Calculated properties

In2Au3 [Fddd, orthorhombic] by r2SCAN-L -> V/N 22 Å³/atom
IrV5 [Cmmm, orthorhombic], 8 GPa by rVV10 -> V/N 13 Å³/atom
Co2PdNi2 [C2/m] by PET-OMat-S (machine-learned potential) -> V/N 12 Å³/atom
NbSe2 [Pa-3, cubic] by GFN1-xTB (tight binding) -> V/N 19 Å³/atom [measured: NbSe2 (P-6m2): volume = 21.56 Å³/atom (diffraction)]
Al2InN2Sb [Cm, monoclinic] by PET-OMAD-S (machine-learned potential) -> V/N 18 Å³/atom
Cu5Ir [R32, rhombohedral] by DFT (PBEsol) -> V/N 12 Å³/atom
ZrSnO4 [P-421m] by rigid-ion Morse (force field) -> V/N 12 Å³/atom
CsCl-type SrTe [Pm-3m] by DFT (r2SCAN) -> V/N 34 Å³/atom